Simulation summary

Calculations on In2S3 (space group R-3c) with PET-MAD-S 1.6+D3(BJ) (machine-learned potential) yield a volume of 21.9 Å³/atom. In experiments on it, the volume is 21.83 Å³/atom (diffraction). With HSE06, we obtain for NiPtPd8Bi2 (space group C2/m) a volume of 16.0 Å³/atom. With HSE06, we obtain for BaFBr (space group Pnma) a volume of 32.2 Å³/atom. In the lab, BaFBr (P4/nmm) shows a volume of 25.20 Å³/atom (diffraction). Calculations on NiSn (space group P6/mmm) with MACE-MPA-0 (machine-learned potential) yield a volume of 17.4 Å³/atom. As measured, NiSn (P63/mmc) has a volume of 18.18 Å³/atom (diffraction). With PBEsol, we obtain for BaSrLa2Zn4Si4 (space group C2/m) a volume of 23.1 Å³/atom. With r²SCAN+SOC, we obtain for YZnSn2 (space group P4/nmm) a volume of 23.2 Å³/atom. Calculations on CaMg2Pt3 (space group P4/mmm) with rMS-RPBEl yield a volume of 17.2 Å³/atom. With r2SCAN, we obtain for WMoPt2 (space group I4/mmm) a volume of 15.2 Å³/atom. Calculations on BiRhBr6 (space group C2) with rVV10 yield a volume of 31.3 Å³/atom. Calculations on Cu6BSn2 (space group Fm-3m) with AM05 yield a volume of 13.4 Å³/atom. Calculations on Al2In2NAsSb2 (space group Fmm2) with HSE06 yield a volume of 24.3 Å³/atom. Calculations on Ba2CoIr3As4 (space group C222) with r2SCAN yield a volume of 21.2 Å³/atom.